Simulation summary

1. SrAlGeH [P3m1]: DFT (PBEsol) formation energy from the elements -0.55 eV per atom
2. hexagonal Mo1 Se1 Te1 [P63mc]: HSE06@PBE calculated minimum direct energy gap 1.701 eV
3. cubic TaNb3 intermetallic [Fm-3m], +2% biaxial strain in the (001) plane: PW91 electronic DOS in a window of about ±0.2 eV centered on the Fermi energy 1.473 states/eV per atom, mean carrier speed at the Fermi energy 5.135 10⁵ m/s
4. orthorhombic Ru2Pt intermetallic [Immm]: DFT (PBE) electronic DOS in a window of about ±0.2 eV centered on the Fermi energy 0.823 states/eV per atom, mean carrier speed at the Fermi energy 4.835 10⁵ m/s, direction-averaged Drude plasma frequency 6.816 eV, directionally averaged resistivity–mean free path product 6.346 10⁻¹⁶ Ω m²
5. hexagonal manganese indium titanium oxide (MnIn2TiO6) [P-6m2], -2% uniaxial strain along [11-20]: DFT (LDA) highest spin magnetic moment among all atomic sites 3.120 μB, strain energy 3.005 meV per atom, tension-positive uniaxial stress -3.933 GPa
6. rhombohedral Al2 As1 Sb1 [R3m], +1% uniaxial strain along [11-20]: PBE0 calculated minimum direct energy gap 1.677 eV
7. rhombohedral Al3 As3 Ga1 Sb1 [R3m]: hybrid DFT (HSE06) calculated E_gap 1.35 eV
8. hexagonal diamond Si [P63/mmc]: DFT (PBEsol) mean atomic volume 20.0 Å³/atom; vs measured: Si (Fd-3m): volume 20.02 Å³/atom (300 K, diffraction)
9. 1T-PtSe2 [P-3m1], +0.8% biaxial strain in the (0001) plane: DFT (LDA) electronic DOS in a window of about ±0.2 eV centered on the Fermi energy 0.251 states/eV per atom, mean carrier speed at the Fermi energy 4.868 10⁵ m/s
10. α-Hf, at 1.5 GPa: DFT (r2SCAN) calculated E_gap 0.00 eV; vs measured: Hf (hcp, P63/mmc) at ambient pressure: band gap 0 eV (a metal, no gap)
11. tetragonal Fe3Pt2Mn3 intermetallic [P-4m2]: PET-OMat-S (machine-learned potential) (remark: not the ground state) mean atomic volume 12.9 Å³/atom
12. rhombohedral Cd1 Hg1 S1 Se1 [R3m], at 1 GPa: DFT (PBE) mean atomic volume 28.1 Å³/atom
13. MnFePd3Ni3 [P4mm], -1.5% biaxial strain in the (001) plane: DFT (LDA) calculated E_gap 0.00 eV
14. 1T-PdSe2, at 3 GPa: optB88-vdW mean atomic volume 20.0 Å³/atom; vs measured: PdSe2 (Pbca) at ambient pressure: volume 21.20 Å³/atom (diffraction)
15. orthorhombic tantalum oxide (Ta2O5) [Pmm2], -1.5% uniaxial strain along [010]: DFT (PBEsol) electron effective mass m* 0.58 m₀
16. Ge2SbAuTe5 [P3m1], +1% biaxial strain in the (0001) plane: DFT (LDA) electronic DOS in a window of about ±0.2 eV centered on the Fermi energy 0.675 states/eV per atom